Simulation summary

SevenNet-0 (machine-learned potential) gives BaSr2Zr3O9 [No. 164] a volume of 15 Å³ per atom.
PBE gives Bi2PbSnO6 [Pmm2] a hole eff. mass (directional harmonic avg.) of 1.107 m0.
PBEsol gives a freestanding sheet of Hf3NbSe8 a mean distance to the closest neighbouring atom of 2.622 angstrom, a vertical height h between the lowest and highest atoms of 3.220 angstrom, a cell parameter a of 7.260 angstrom and an average Nb-site bond length (6 nearest neighbors) of 2.607 angstrom.
LDA predicts that CdZn6O7 [Imm2] has a volume of 12 Å³ per atom.
PBEsol gives Mg2ZnCu3 [No. 166] (remark: doubtful: it includes the strain energy of another functional's geometry) a formation energy per atom of -0.2 eV/atom.
PBE+D3(BJ) gives B2NAs [Amm2] a volume of 13 Å³ per atom.
PBEsol gives Fe6AlBiN2 [No. 225] a net spin moment of 1.1 Bohr magnetons per atom.
GFN1-xTB (tight binding) gives B1 gallium(III) arsenide a volume of 20 Å³ per atom. Measurements on GaAs (F-43m) find a volume of 22.59 Å³/atom (diffraction).
r2SCAN predicts that orthorhombic chromium orthovanadate has a highest spin moment of any atom of 2.819 μB. Experiment gives it an ordered moment of 2.1 μB (for Cr, 4.2 K).
r2SCAN predicts that cubic lead hafnate (remark: doubtful) has a hole eff. mass (directional harmonic avg.) of 0.500 m0.
PET-MAD-S 1.6+D3(BJ) (machine-learned potential) predicts that GaTe [P63mc] has a volume of 30 Å³ per atom. Experimentally, GaTe (C2/m) has a volume of 29.94 Å³/atom (diffraction).
PET-OMAD-S (machine-learned potential) gives Ag4Rh2HgSi [No. 160] a VRH shear modulus G of 22.38 GPa, a Young's modulus E in the Hill approximation of 63.83 GPa, a stiffness matrix element C11 of 200.9 GPa, a stiffness matrix element C12 of 154.7 GPa, a stiffness matrix element C13 of 94.00 GPa and a stiffness matrix element C33 of 214.6 GPa.
LDA gives Co3Ag [No. 187] (remark: doubtful: it includes the strain energy of another functional's geometry) a formation energy per atom of 0.3 eV/atom.
PBEsol gives B2 AlCo [Pm-3m] (remark: doubtful) a mean carrier speed at the Fermi energy of 2.957 10⁵ m/s and a stiffness matrix element C11 of 303.9 GPa.
PBEsol predicts that Zn3SSe2 [Immm] has a D(E) averaged from about 0.2 eV below to about 0.2 eV above EF of 0.219 states/eV per atom.
PBE+D3(BJ) predicts that TaW3S4Se4 [No. 156] has a D(E) averaged from about 0.4 eV below to about 0.4 eV above EF of 0.194 states/eV per atom.